First-principles data

Crystal & Symmetry & Case & Functional & Remark & Result & expt. \\
\hline
W$_{3}$Ag$_{2}$ (001) surface & C2/m & slab thickness = 7.9 Å & r2SCAN meta-GGA & - & work function 4.3 eV & - \\
TaSe2 & P-6m2 & sheet, 1 layer & GAM & - & work function 5.2 eV & TaSe2 (P63/mmc): work function = 5.5 eV (film, 4 layers, in-situ ultraviolet photoemission) \\
La2Pd2Te & P4/mbm & (100) surface, 11.7 Å film & DFT (PBEsol) & - & surface energy 1.1 J/m2 & - \\
D022 VPt$_{3}$ (100) surface & - & slab thickness = 7.7 Å & vdW-DF-cx & - & work function 5.1 eV & - \\
ZrPd$_{2}$P$_{2}$ & P$\bar{3}$m1 & - & HISS & - & density of states within about 0.4 eV of the Fermi level 0.472 states/eV per atom & - \\
YCo2Ge2 & P4/nmm & (100) surface, 6.0 Å film & DFT-LDA & - & density of states within about 0.2 eV of the Fermi level 0.742 states/eV per atom & - \\
SrTa2O6 & Pnma & - & r²SCAN-L & - & calculated widest gap near the Fermi level 3.509 eV; calculated gap between filled and empty levels 3.509 eV & band gap = 4.4 eV (orthorhombic) \\
Rh2O3(II)-type Al$_{2}$O$_{3}$ & - & substitutional Au on the Al site, substituted fraction x = 1/16 & r²SCAN+rVV10 & - & net spin moment of the cell 2 μB; largest spin moment on one atom 0.887 μB & - \\
BaPt2In & R-3m & (11-20) surface, 4.6 Å film & DFT (PBEsol) & - & surface energy 1.0 J/m2 & - \\
Sr$_{4}$Ni$_{4}$Sn$_{2}$SiGe$_{5}$ & Cm & - & r2SCAN meta-GGA & - & density 6.085 g/cm³; mean distance to the nearest neighbour 2.604 Å; lattice constant a 8.963 Å; lattice constant b 8.508 Å; lattice constant c 8.976 Å; β of the conventional cell 104.6 ° & - \\
Si$_{8}$C$_{7}$Ge & Pmm2 & substitutional B on the C site (site 2 of 5), substituted fraction x = 1/14 & r2SCAN meta-GGA & - & lattice constant a 3.132 Å; lattice constant b 6.437 Å; lattice constant c 9.143 Å; mean distance from the doped site to its 4 nearest neighbours 1.942 Å; change in volume per atom 1.339 % & - \\
Ca$_{4}$InSb & P4/mmm & substitutional Cd on the Sb site, substituted fraction x = 1/4 & HSE06 hybrid DFT & - & substitution energy 3.2 eV & - \\
BaAlBO$_{3}$F$_{2}$ & P6$_{3}$/m & neutral vacancy on the F sublattice, 48 atoms/cell & HSE06 hybrid DFT & - & mean outward shift of the defect site's first shell of neighbours 0.008 Å; largest shift of a host atom 0.029 Å & - \\
Ba$_{4}$MgAgSn$_{4}$ & Cm & - & DFT (PBEsol) & - & calculated band gap 0.0 eV & - \\
Sc$_{4}$Ru$_{7}$Ge$_{6}$ & Im$\bar{3}$m & substitutional Bi on the Ge site, substituted fraction x = 1/12 & DFT (PBEsol) & - & density of states within about 0.4 eV of the Fermi level 0.748 states/eV per atom & - \\
Mn$_{3}$As & P2$_{1}$/m & substitutional Ge on the As site, substituted fraction x = 1/8 & r²SCAN+rVV10 & doubtful: the run may have ended in a false, metastable or unconverged electronic or spin state & density of states within about 0.4 eV of the Fermi level 0.554 states/eV per atom; spin polarisation near the Fermi level -36.40 %; net spin moment of the cell 26.05 μB & - \\
AuCu2SiS4 & I-42m & (100) surface, 13.4 Å film & r²SCAN+SOC & - & density of states within about 0.2 eV of the Fermi level 0.598 states/eV per atom & - \\
Co$_{2}$HfGe$_{2}$ & Fmmm & - & SevenNet-l3i5 (machine-learned potential) & - & volume 15 Å³/atom & - \\
Ga$_{3}$Al$_{3}$PSb$_{5}$ & Pmm2 & neutral vacancy on the Sb sublattice (site 3 of 5), 24-atom cell, chemical potentials of the pure elements & LAK & doubtful: it includes the strain energy of another functional's geometry & formation energy 2.8 eV & - \\
Sc$_{4}$SiGeO$_{10}$ & I$\bar{4}$m2 & - & MACE-MPA-0 (machine-learned potential) & - & volume 13 Å³/atom & - \\
WCr$_{2}$ (10$\bar{1}$0) surface & P6$_{3}$/mmc & slab thickness = 4.1 Å & r2SCAN meta-GGA & - & work function 4.7 eV & - \\
Y$_{2}$ZnSb$_{4}$ & P$\bar{4}$m2 & neutral vacancy on the Sb sublattice (site 2 of 3), 28-atom cell, chemical potentials of the pure elements & HSE06 hybrid DFT & doubtful: it includes the strain energy of another functional's geometry & formation energy 1.0 eV & - \\
Ag$_{2}$HgSiSe$_{2}$Te$_{2}$ & C2 & - & r2SCAN meta-GGA & - & lattice constant a 13.55 Å; lattice constant b 6.107 Å; lattice constant c 6.073 Å & - \\
InGaP$_{2}$ (010) surface & Cm & slab thickness = 10.0 Å & HISS & - & ionization potential 6.0 eV & - \\
Mg$_{2}$CdZn$_{4}$O$_{7}$ & Cm & neutral F interstitial, 28 atoms/cell & DFT (PBEsol) & doubtful: the moment doesn't fit the electron count, so bands are partly filled on this k-mesh & net spin moment of the cell 0.807 μB; largest spin moment on one atom 0.118 μB & - \\
YScB4 & P6/mmm & neutral C interstitial, 24-atom cell & HSE06 hybrid DFT & - & density of states within about 0.4 eV of the Fermi level 0.223 states/eV per atom & - \\
LaYInGa & P4mm & neutral In antisite on the La site, 32-atom cell, chemical potentials of the pure elements & DFT-LDA & doubtful: it includes the strain energy of another functional's geometry & formation energy 0.7 eV & - \\
Y$_{2}$CoAl (110) surface & P4/mmm & slab thickness = 7.2 Å & HSE06 hybrid DFT & - & work function 3.7 eV & - \\
CoPt$_{2}$Al$_{4}$ & R$\bar{3}$m & neutral Al antisite on the Pt site, 28-atom cell, chemical potentials of the pure elements & rVV10 & doubtful: it includes the strain energy of another functional's geometry & formation energy 3.3 eV & - \\
Sb6Se4Te5 & P-1 & neutral H interstitial, 30-atom cell & r²SCAN+D3(BJ) & - & largest shift of a host atom 0.263 Å & - \\
Ba2NF & R-3m & (10-10) surface, 3.4 Å film & DFT (PBEsol) & - & ionization potential 1.7 eV & - \\
RbLiSnF$_{6}$ (11$\bar{2}$0) surface & P312 & slab thickness = 10.8 Å & DFT (PBEsol) & - & ionization potential 6.8 eV & - \\